Calculated properties

Compound; Space group; System; experiment; Theory; Remark; Result
Mn2HfTiO6; R3; +1% biaxial strain in the (0001) plane; -; GGA-PBEsol; -; largest spin moment on one atom 4.540 μB
PdNiTe4; P2/m; +1.5% biaxial strain in the (001) plane; -; vdW-DF-C09; -; calculated band gap 0.0 eV
ordered In0.75Al0.25N; P3m1; -; -; GFN1-xTB (tight binding); -; "elastic constant C44 24.55 GPa; Poisson's ratio (Hill average) 0.334; Vickers hardness (empirical estimate) 4.532 GPa; longitudinal speed of sound in a polycrystal 4.676 km/s; transverse speed of sound in a polycrystal 2.335 km/s; elastic Debye temperature 308.8 K"
ordered Mg0.75Zn0.25O; Cmmm; -; -; GGA-PBE; -; static permittivity 14
Ca2HfZrO6; Fm-3m; at 3 GPa; -; LAK; -; mean electron mass 0.54 electron masses
BaPbHf2O6; Pmm2; +2.4% uniaxial strain along [001]; -; GGA-PBEsol; without LO-TO splitting; top optical phonon 748 cm⁻¹
hexagonal lithium iodide; -; -; LiI (P63mc): optical gap = 6.12 eV (film, exciton spectrum); PBE0@PBE; -; calculated band gap 6.1 eV
Zn3Au3Si2; Pmmm; at 8 GPa; -; GGA-PBEsol; -; "lattice constant a 3.975 Å; lattice constant b 3.936 Å; lattice constant c 7.532 Å; density 11.88 g/cm³; mean distance to the nearest neighbour 2.711 Å; mean distance from the Au site to its 12 nearest neighbours 2.758 Å"
zirconium(IV) nitride; I-43d; -; Zr3N4 (cubic (c-Zr3N4), I-43d): band gap = 1.6 eV; HSE06@PBE; -; calculated smallest direct gap 2.867 eV
ZrWC; P3m1; -; -; SevenNet-0 (machine-learned potential); without LO-TO splitting; top optical phonon 536 cm⁻¹
YAlN2; P4/mmm; -; -; LAK; -; lowest optical phonon at the zone centre (negative if imaginary) -333.5 cm⁻¹
iridium; Fd-3m; -; Ir (Fm-3m): volume = 14.15 Å³/atom (diffraction); GGA-PBE; -; volume 16 Å³ per atom